| Crystal | Space group | Case | Theory | Remark | Result | expt. |
|---|---|---|---|---|---|---|
| orthorhombic SiSeS | Ima2 | - | HSE06 | - | computed lowest direct bandgap 3.48 eV | - |
| tetragonal Ti5S4 | I4/m | - | r2SCAN | - | shear elastic modulus 41 GPa; Young's modulus E 109 GPa | - |
| rhombohedral AlSiS | R-3m | - | r2SCAN | - | E_surf for the lowest-energy termination of the most easily formed face 0.03 J/m2 | - |
| cubic SrTiO3 | - | - | the RPA on the bulk modulus (on r²SCAN's orbitals) | - | bulk modulus in the random-phase approximation 189 GPa | bulk modulus = 173.3 GPa (cubic perovskite) |
| monoclinic Hf2NiAs | P21/m | - | r2SCAN | - | volume 17.0 Å3/atom | - |
| NdMgAsO | P4/nmm | (102) surface | r²SCAN+rVV10 | - | surface energy γ 0.89 J/m2 | - |
| cubic ZnSc2O4(111) surface | Fd-3m | - | r2SCAN | - | surface energy γ 1.56 J/m2 | - |
| HfNi2Al5 | I4/mmm | (114) surface, no spin | r2SCAN | - | surface energy γ 1.74 J/m2 | - |
| monoclinic Ge(TeO3)2 | P21/c | - | r2SCAN | - | net magnetization 0.00 μB per atom | - |
| Al2AsP | I-42d | - | r²SCAN+rVV10 | - | compression modulus 85 GPa | - |
| cubic TmCu3Ni4O12 | Im-3 | - | r2SCAN | 4f moments left out | maximum local magnetic moment 0.89 μB; volume magnetization μ0M 0.26 T; absolute spin polarisation at the Fermi level 100 %; energetic preference for ferromagnetism over the lowest-lying alternative ordering 18 meV per magnetic atom | - |
| chalcopyrite CuAlS2(211) surface | I-42d | - | r2SCAN | - | surface energy γ 0.75 J/m2 | - |
| hexagonal Ti2Mn3Ge(11-22) surface | P63/mmc | - | r2SCAN | - | vacuum work function 4.02 eV | - |
| cubic Ti3VC4 | Pm-3m | - | r2SCAN | - | volume 9.8 Å3/atom | - |
| orthorhombic HfVW | Imma | - | PBEsol+DMFT at 600 K with a fixed double counting, paramagnetic | - | paramagnetic DMFT band gap 0.0 eV; DMFT mass renormalization 1.14; linear specific-heat coefficient γ (DMFT, per f.u.) 11.9 mJ/(mol K²); largest DMFT instantaneous local moment m_inst along the spin quantisation axis 1.86 μB; max. long-lived local moment mz (DMFT, PM phase) 0.27 μB | - |
| tetragonal Zr2Ga(211) surface | I4/mcm | - | r2SCAN | - | surface energy γ 1.79 J/m2 | - |
| monoclinic LiPH2Se2(11-2) surface | C2/m | - | r2SCAN | - | surface energy γ 0.08 J/m2 | - |
| Ti3Ir3Al2 | P4/mmm | - | r2SCAN | - | volume 14.9 Å3/atom | - |
| geikielite (MgTiO3) | - | - | r2SCAN | - | compression modulus 179 GPa | bulk modulus = 161 GPa (single crystal, high-pressure single-crystal X-ray diffraction) |
| K2Sn2O3 | I213 | (310) surface | r²SCAN+rVV10 | may be polar | surface energy γ 0.72 J/m2 | - |
| rhombohedral CoNi3 | R-3m | - | r²SCAN+DMFT at 600 K with a fixed double counting | - | magnetic-ion contribution to the states at the poorer edge of the DMFT gap (0 if there is no gap or a wide band sets it) 0.00 %; average long-lived magnetic moment of the Co atoms from DMFT 0.76 μB | - |
| hexagonal Ti5Ga4 | P63/mcm | - | r2SCAN | - | volume 16.0 Å3/atom | volume = 16.21 Å³/atom (diffraction) |
| tetragonal ZrNbCu | P4/nmm | - | r2SCAN | - | shear elastic modulus 48 GPa; Young's modulus E 130 GPa | - |
| ThOs2B2 | Fddd | - | r2SCAN | - | shear elastic modulus 63 GPa; Young's modulus E 173 GPa | - |